Crystal; Space group; Case; Theory; Remark; Result; measured
ZnSn2Sb2; C2/m; -; r2SCAN+rVV10; -; formation enthalpy 0.0 eV/atom; -
ReN2 (rhenium dinitride); C2/m; -; r2SCAN meta-GGA; -; formation enthalpy 0.1 eV/atom; -
Cr2Zn; P-3m1; -; r2SCAN meta-GGA; -; bulk modulus B 81 GPa; -
clinopyroxene CaNiGe2O6; -; -; r2SCAN meta-GGA; -; bulk modulus B 115 GPa; -
ZrTa3Mn4; Im-3m; -; r2SCAN meta-GGA; -; net magnetization 0.0 μB/atom; -
orthorhombic antimony trisulfide; -; -; r2SCAN+rVV10; -; volume per atom 25 Å3/atom; volume 24.33 Å³/atom (225 K, diffraction)
LiSbBr4; P2/m; -; HSE06 hybrid DFT; -; computed energy gap 2.4 eV; -
CoPdCu6; Fm-3m; -; r2SCAN meta-GGA; -; volume per atom 12 Å3/atom; -
SbAsSe4; P1; -; r2SCAN+rVV10; -; formation enthalpy -0.1 eV/atom; -
Mn3AlC (310); Pm-3m; -; r2SCAN meta-GGA; -; vacuum work function 4.2 eV; -
YTaF8; C2/c; -; r2SCAN+rVV10; -; formation enthalpy -3.9 eV/atom; -
CuMn(CO3)2; P2_1/c; -; r2SCAN+U; the magnetic order is undecided; net magnetization 0.0 μB/atom; -
Y2Zn2O5; P-3m1; -; r2SCAN meta-GGA; -; formation enthalpy -2.8 eV/atom; -
CuAg2P; Cmcm; -; r2SCAN+rVV10; -; net magnetization 0.0 μB/atom; -
SbAsS3; P-1; -; r2SCAN meta-GGA; -; volume per atom 29 Å3/atom; -
Ti2Si2O7; C2/m; -; r2SCAN+U; -; "largest atom-resolved magnetic moment 0.73 Bohr magnetons; μ_0M_s 0.00 T; energy of the lowest non-ferromagnetic order relative to the ferromagnetic state -10 meV per magnetic atom"; -
LaYMgO4; P21/m; -; r2SCAN+rVV10; -; "D_calc 5.42 g/cm^3; energy relative to competing phases 47 meV/atom; energy of cohesion 6.67 eV/atom"; -
Mn2GeC; P6_3/mmc; -; r2SCAN meta-GGA; -; "shear elastic modulus 96 GPa; modulus of elasticity 242 GPa"; -
Ni7O8; Fm-3m; gap: own, wavelength: 589, thickness: 500; r2SCAN+U; -; "computed absorption onset relative to the band gap 0.47 eV; computed Kane energy at the minimum direct band gap 0.00 eV; index of refraction n for 589 nm light 2.96; birefringence at 589 nm 0.045"; -
ZrTaV2Se6; R3; -; r2SCAN+rVV10; -; "D_calc 6.69 g/cm^3; energy relative to competing phases 52 meV/atom; energy of cohesion 5.19 eV/atom; density of states at the Fermi level 0.20 per eV per atom"; -
Co2MnO4 (manganese cobaltite); Imma; -; r2SCAN+U; -; formation enthalpy -1.5 eV/atom; -
MnFeN2 (110); I-42d; -; r2SCAN meta-GGA; -; E_surf 1.6 J m⁻²; -
AgSbSe; Pbca; -; r2SCAN+rVV10; -; net magnetization 0.0 μB/atom; -
NiAs-type magnesium telluride; P6_3/mmc; compare: structure; DFT-LDA; -; "volume in the local-density approximation 24.99 Å3/atom; LDA-calculated formation enthalpy ΔHf at 0 K -0.862 eV/atom"; "MgTe (P63mc): volume 33.00 Å³/atom (diffraction); MgTe (wurtzite (B4), P63mc): formation enthalpy -208 kJ/mol (298 K)"
MgNi5As4; Amm2; -; r2SCAN+rVV10; -; net magnetization 0.0 μB/atom; -
Zr2SbO6; Cc; spin-unpolarized; r2SCAN meta-GGA; -; computed Eg (direct) 2.35 eV; -
YPdRuO5; Pbam; -; HSE06 hybrid DFT; -; volume per atom 12 Å3/atom; -
MgGa2GeN4; Pc; -; r2SCAN meta-GGA; -; "D_calc 5.26 g/cm^3; energy relative to competing phases 15 meV/atom; energy of cohesion 4.48 eV/atom"; -
Al2O3; R-3m; -; r2SCAN meta-GGA; -; "shear elastic modulus 49 GPa; modulus of elasticity 123 GPa"; Al2O3 (corundum, R-3c): shear modulus 163 GPa (polycrystal, 298 K), Young's modulus 400 GPa
TlCd5O(OH)6F5; P1; -; r2SCAN+rVV10; -; "shear elastic modulus 29 GPa; modulus of elasticity 78 GPa"; -
Zn2InCrS5; Pm; -; r2SCAN+rVV10; the magnetic order is undecided; net magnetization 0.3 μB/atom; -
ZrSi2S6; P2/m; -; r2SCAN+rVV10; -; volume per atom 26 Å3/atom; -